{"formula": "CuCs₃GeTe₄", "sg": "P2₁2₁2₁, No. 19", "xc": "DFT (r2SCAN)", "volume [Å³ per atom]": 41}
{"formula": "rubidium lithium mercury telluride RbLiHgTe₂", "sg": "Pnma, No. 62", "xc": "HSE06+D3", "volume [Å³ per atom]": 30}
{"formula": "ScMo₃O₈H", "sg": "P6₃mc, No. 186", "xc": "r2SCAN+U", "volume [Å³ per atom]": 11}
{"formula": "potassium gallium selenide KGaSe₂", "sg": "I4̄m2, No. 119", "xc": "HSE06+D3", "volume [Å³ per atom]": 25}
{"formula": "NbTi₆CN₆", "sg": "P6₃/mmc, No. 194", "xc": "DFT (r2SCAN)", "volume [Å³ per atom]": 10}
{"formula": "strontium gallium oxide SrGa₂O₄", "sg": "C2, No. 5", "xc": "DFT (r2SCAN)", "volume [Å³ per atom]": 15, "experiment": "SrGa2O4 (P21/c): volume 14.42 Å³/atom (diffraction)"}
{"formula": "copper sulfide CuS₂", "sg": "R3m, No. 160", "xc": "rev-vdW-DF2", "volume [Å³ per atom]": 20, "experiment": "CuS2 (P21): volume 15.50 Å³/atom (293 K, diffraction)"}
{"formula": "Sc2CuSb", "sg": "I4/mmm", "xc": "DFT (r2SCAN)", "volume [Å³ per atom]": 19}
{"formula": "mercury indium oxide HgIn₂O₄", "sg": "Fd3̄m, No. 227", "xc": "r2SCAN+rVV10", "volume [Å³ per atom]": 14}
{"formula": "yttrium cobalt tungsten oxide YCoWO₆", "sg": "Pna2₁, No. 33", "xc": "r2SCAN+rVV10", "volume [Å³ per atom]": 11}
{"formula": "Al₃MgSiP₅", "sg": "P2₁, No. 4", "xc": "DFT (r2SCAN)", "volume [Å³ per atom]": 21}
{"formula": "calcium titanium oxide CaTiO₃", "sg": "R3̄, No. 148", "xc": "DFT (r2SCAN)", "volume [Å³ per atom]": 12, "experiment": "CaTiO3 (Pnma): volume 11.18 Å³/atom (diffraction)"}